Formula  Space group  Case  measured  Method  Volume [Å³ per atom]
IrNdPbLiO₆  No. 4  -  -  r2SCAN meta-GGA  12.3
Pa₂ScYO₈  No. 123  -  -  r2SCAN meta-GGA  12.4
Re₂Fe₂Mg₂O₉  No. 165  -  -  r2SCAN meta-GGA  10.4
Os₂Si  No. 62  -  -  r2SCAN meta-GGA  13.3
SrTiNb2N5  P21/m  -  -  r2SCAN meta-GGA  13.2
Mg2TiNbO5N  P1  -  -  r2SCAN meta-GGA  10.7
Hf₆Ge  No. 14  -  -  r2SCAN meta-GGA  21.1
TeS₂ (tellurium disulfide)  No. 14  no spin  -  r2SCAN+rVV10  26.1
FeS (iron(II) sulfide)  No. 15  -  FeS (P-62c): volume 15.10 Å³/atom (diffraction)  r2SCAN meta-GGA  14.9
PtLa₂O₅  No. 14  -  -  r2SCAN meta-GGA  14.5
Ti2OsO6  P21/c  -  -  r2SCAN+U  10.5
Fe3SnSi  P4/nmm  -  -  r2SCAN meta-GGA  14.2
Sc₃Se₃S  No. 11  -  -  r2SCAN+rVV10  21.8
NiHf₄B  No. 11  -  -  r2SCAN meta-GGA  17.5
In3SbS4  Pnma  -  -  r2SCAN+rVV10  24.5
ReTi₂O₆  No. 14  -  -  r2SCAN meta-GGA  10.6